NdRh2Ge2 (I4/mmm): theory against experiment

Volume
- calculated, r2SCAN: 18.07 Å³/atom
- calculated, PBEsol: 17.72 Å³/atom
- calculated, MACE-MPA-0 (machine-learned potential): 18.43 Å³/atom
- calculated, PBE: 18.4 Å³/atom
- experiment: 17.87 Å³/atom (diffraction)

Lattice constant c
- calculated, PBEsol: 10.49 Å
- experiment: 10.408 Å (CeAl2Ga2 type)

Net moment
- calculated, PBEsol+SOC: 0.691 μB/atom
- calculated, HSE06: 0.759 μB/atom
- calculated, MS1: 0.642 μB/atom
- calculated, r2SCAN: 0.664 μB/atom
- experiment: 0.518 μB (saturation moment per atom, in a saturating field, 4.2 K, extraction magnetometry)